F$_6$NaRb$_2$Y (I4/m); r2SCAN+rVV10, at 300 K with vibrations; mean atomic volume at room temperature (r²SCAN, lattice vibrations included) 17.32 A^3/atom [lab value: F6NaRb2Y (Fm-3m): volume 17.59 Å³/atom (diffraction)]
Ge$_2$MnPdTh (I$\bar{4}$m2); DFT-r2SCAN; maximum local moment m$_{max}$ 3.76 μ_B; volume magnetization μ$_{0M}$ 0.50 T; spin polarization ratio at the Fermi energy (absolute value) 44 %; energy gain of the FM state over the most stable alternative spin configuration 44.5 meV per magnetic atom
delta-O$_3$SiSr; DFT-HSE06; calculated energy gap 6.2 eV
MnNiO$_5$P (C2/c); DFT-HSE06; net spin moment 0.2 μB/atom
CoFeMnRh (F$\bar{4}$3m); DFT-r2SCAN; formation enthalpy -0.3 eV atom⁻¹
Fe4F13 (Cm); r2SCAN+U; theoretical density 3.51 g/cm3; energy above the convex hull of competing phases 48 meV per atom
AgCoCs$_2$F$_6$ (I4/mmm); r2SCAN+U; maximum local moment m$_{max}$ 3.11 μ_B; volume magnetization μ$_{0M}$ 0.00 T; energy gain of the FM state over the most stable alternative spin configuration -11 meV per magnetic atom
BaClSb (Pnma); DFT-PBE; net spin moment 0.0 μB/atom